Calculated properties

| Crystal | Space group | Case | lab value | Functional | Remark | Average electron effective mass [m_0] |
|---|---|---|---|---|---|---|
| CsRbZrF6 | P-3m1 | -1.5% uniaxial strain along [1-100] | - | PBE | doubtful: the result may have an error that comes from the set-up or the analysis | 4.70 |
| γ-InSe | - | +1.6% axial strain in the [11-20] direction | unstrained InSe (gamma polytype, rhombohedral, R3m): electron mass 0.138 m_e (in the basal plane, cyclotron mass measurement) | GLLB-SC | - | 0.09 |
| cubic Rb2SiF6 | - | ε = +1% along [001], all other strain components zero | - | PBEsol | - | 0.53 |
| barium strontium titanium oxide Ba2SrTi3O9 | Cmmm | +1.6% axial strain in the [100] direction | - | PBEsol | doubtful: the result may have an error that comes from the set-up or the analysis | 0.57 |
| Ag2CO3 | C2/m | - | - | PW91 | - | 0.56 |
| Li6O2ClBr | P4/mmm | biaxial ε∥ = +1%, (001) plane | - | TPSS | doubtful | 0.43 |
| scandium gallium aluminum nitride ScGaAlN3 | P3m1 | - | - | PBEsol | - | 0.46 |
| rock-salt PbS | - | - | electron mass 0.16 m_e (halite) | r2SCAN+rVV10 | - | 0.16 |
| NaBaTiBiO6 | F-43m | under 12 GPa pressure | - | GLLB-SC | - | 0.40 |
| HfTi3O8 | P2/m | - | - | LDA | doubtful | 0.84 |
| magnesium cadmium zinc sulfide Mg3CdZn2S6 | P3m1 | at the lattice parameters of Mg3CdZn2Se6 | - | revPBE | - | 0.19 |
| GaAlS3 | C2/m | - | - | vdW-DF-C09 | - | 0.19 |
| SiWO5 | I4mm | - | - | PBE | doubtful | 1.11 |
| YSi2TaO8 | I-4m2 | - | - | PBEsol | - | 1.72 |
| hafnium zirconium tin oxide HfZrSnO6 | P3m1 | - | - | PBEsol | - | 0.65 |
| GeSiO4 | Imm2 | under 7.5 GPa pressure | - | LDA | - | 0.90 |
| LiH2OBr | Cmcm | - | - | PBEsol+D3 | - | 0.37 |
| GaB4N5 | R3m | +2% biaxial (10-10) strain at constant perpendicular cell length | - | r2SCAN+rVV10 | doubtful | 0.50 |
| Bi2SSeTe | - | 2D slab | - | LAK | - | 0.13 |
| Ga2O3 | R-3c | on the lattice of Sc2O3 | Ga2O3 (β, C2/m): electron mass 0.284 m_e (single crystal, 300 K, isotropic, no detectable anisotropy, n-type, optical Hall effect) | MS2 | - | 0.11 |
| barium aluminum hafnium oxide BaAl2HfO6 | P4/mmm | under 5 GPa pressure | - | PBE | - | 0.54 |
| scandium indium aluminum nitride Sc2InAlN4 | Pmmm | biaxial ε∥ = +1.5%, (001) plane | - | PBE | - | 0.26 |
| rubidium potassium aluminum fluoride RbKAl2F8 | Cmmm | - | - | PBEsol | - | 0.51 |
| Zn2SeTe | P3m1 | - | - | PBE | - | 0.10 |
| CdAlS2Cl | P2/m | - | - | r2SCAN | - | 0.28 |
| tantalum niobium oxide TaNbO5 | Pm | biaxial ε∥ = +2%, (010) plane | - | LDA | - | 0.73 |
| Mg2SnGeN4 | Pc | -2% axial strain in the [001] direction | - | PBE | - | 0.21 |
| InSbSe3 | - | 2D slab | - | optB86b-vdW | - | 0.14 |
| Na2Mg2CS | P4mm | +0.75% biaxial strain in the (001) plane | - | PW91 | - | 0.18 |
| zinc gallium aluminum oxide Zn2Ga3AlO8 | R-3m | - | - | PBEsol | - | 0.26 |
| InAl3P2As2 | R3m | -2.25% biaxial (0001) strain at constant perpendicular cell length | - | PBEsol | - | 0.32 |
| Mo2TeS3 | Cm | - | - | LDA | doubtful | 0.56 |